Simulation summary

Formula, Symmetry, Case, Functional, Remark, Result, measured
Cd₂Sc₂InGaO₈, C2/m, -2% biaxial strain in the (010) plane, SCAN, -, computed bandgap energy 2.2 eV, -
B2 AlPd, -, -0.8% uniaxial strain along [110], PET-OMAD-S (machine-learned potential), -, average volume per atom 14 Å3/atom, -
aluminum titanate (Al₂TiO₅), Cmc2₁, +1% uniaxial strain along [010], DFT-PBEsol, -, average volume per atom 10 Å3/atom, -
Sr₂SiCO₆, R32, "+3% biaxial strain in the (0001) plane, other dimensions held", DFT-PBE, -, softest optical mode frequency at q = 0 (negative if unstable) 100.6 cm^-1, -
Al3P2As, P3m1, -, HSE06@PBE, -, computed minimum direct energy gap 3.228 eV, -
2H-gallium antimonide, -, -, PBE+D3, without LO-TO splitting, highest optical phonon frequency at Γ 230 cm^-1, "GaSb (F-43m): highest zone-centre phonon 226 cm⁻¹ (by Raman scattering, on a bulk sample)"
InGa₂P₂Bi, P3m1, -, DFT-PBEsol, -, E_form -0.1 eV per atom, -
In2AlGaO6, P-6m2, -, HSE06@PBE, -, computed minimum direct energy gap 3.766 eV, -
SrZnPF, P4/nmm, -, DFT-PBEsol, -, E_form -1.9 eV per atom, -
ScBiRu₂O₆, P4/mmm, -, DFT-PBEsol, doubtful, density of states within about 0.2 eV of the Fermi energy 0.331 states/eV per atom, -
ScBP2, Amm2, at 12 GPa, DFT-PBEsol, -, average volume per atom 14 Å3/atom, -
BAlNAs, Pmc2₁, -, DFT-PBEsol, without LO-TO splitting, highest optical phonon frequency at Γ 881 cm^-1, -
platinum (Pt), Fm-3m, -, DFT (r2SCAN), -, density of states within about 0.2 eV of the Fermi energy 1.771 states/eV per atom; mean carrier speed at the Fermi energy 4.296 10⁵ m/s; G_VRH 51.44 GPa; Young's modulus (Voigt–Reuss–Hill average) 145.2 GPa; elastic stiffness constant C11 332.6 GPa; elastic stiffness constant C12 245.0 GPa, "shear modulus 64 GPa (approximate, sample dependent), Young's modulus 170 GPa (fcc), C11 347 GPa (fcc), C12 251 GPa (fcc)"
HfWSe8, P422, -, RPBE, -, computed bandgap energy 0.0 eV, -
Cr3Si-type Mo₃Os, -, -, DFT-PBEsol, -, density of states within about 0.2 eV of the Fermi energy 1.012 states/eV per atom, -
V₂Te₃, R-3, +1% biaxial strain in the (0001) plane, DFT-PBEsol, -, density of states within about 0.2 eV of the Fermi energy 1.027 states/eV per atom; spin polarisation near the Fermi level 86.39 %; max. atomic spin moment m_s 2.037 μ_B, -
hafnium disilicide (HfSi₂), Fddd, -, DFT-PBE, -, average volume per atom 16 Å3/atom, HfSi2 (Cmcm): volume 16.23 Å³/atom (diffraction)
Sn₇Si, P3m1, -, PBE0, doubtful, computed minimum direct energy gap 0.313 eV, -
MoCr₂Sn₆, C222, -, DFT-PBE, -, E_form 0.3 eV per atom, -
AuCu₂AsTe₄, P-42m, -, PET-MAD-S 1.6 (machine-learned potential), -, E_form 0.0 eV per atom, -
Ta₅ZrC₃Si₃, Cm, -, DFT-PBEsol, -, average distance from the Zr site to its 2 nearest neighbors 2.220 angstrom, -
WTi3S3Se5, Pm, +2.25% biaxial strain in the (001) plane, DFT-PBEsol, -, density of states within about 0.4 eV of the Fermi energy 0.529 states/eV per atom, -
GaYBN3, P3m1, -, PET-OMAD-S (machine-learned potential), without LO-TO splitting, highest optical phonon frequency at Γ 1174 cm^-1, -
HfZr₄V₂N₇, Cm, -, DFT-PBE, doubtful: it includes the strain energy of another functional's geometry, E_form -1.7 eV per atom, -
Ta2Nb2MoC5, Imm2, -, PET-OMat-S (machine-learned potential), -, incompressibility 301 GPa, -
Mn₃NiF₈, P2/m, -, DFT-PBEsol, -, max. atomic spin moment m_s 4.109 μ_B, -
delafossite PdCoO₂, R-3m, -, CHGNet 0.3.0 (machine-learned potential), -, average volume per atom 11 Å3/atom, -
W₃Ag, P2/m, +3% biaxial strain in the (010) plane, DFT-PBE, -, average volume per atom 17 Å3/atom, -
FeNiB2, Pmc21, -0.75% uniaxial strain along [100], DFT-PBE, -, a-axis length 3.029 angstrom; lattice constant b 3.944 angstrom; unit-cell edge length c 5.279 angstrom; calculated density 7.172 g/cm3; average nearest-neighbor distance 1.957 angstrom; d_min(Ni–first shell) 2.100 angstrom, -
Pb₂SnTiO₆, P4/mmm, at 9 GPa, hybrid DFT (HSE06), -, computed bandgap energy 3.0 eV, -
Ni₂PdSn, F-43m, on the lattice of Ni2CuSn, DFT-PBE, -, density of states within about 0.2 eV of the Fermi energy 0.616 states/eV per atom; mean carrier speed at the Fermi energy 5.414 10⁵ m/s; max. atomic spin moment m_s 0.000 μ_B, -
R8 germanium, -, -, Tersoff (force field), -, average volume per atom 21 Å3/atom, "Ge (Fd-3m): volume 22.64 Å³/atom (298 K, diffraction)"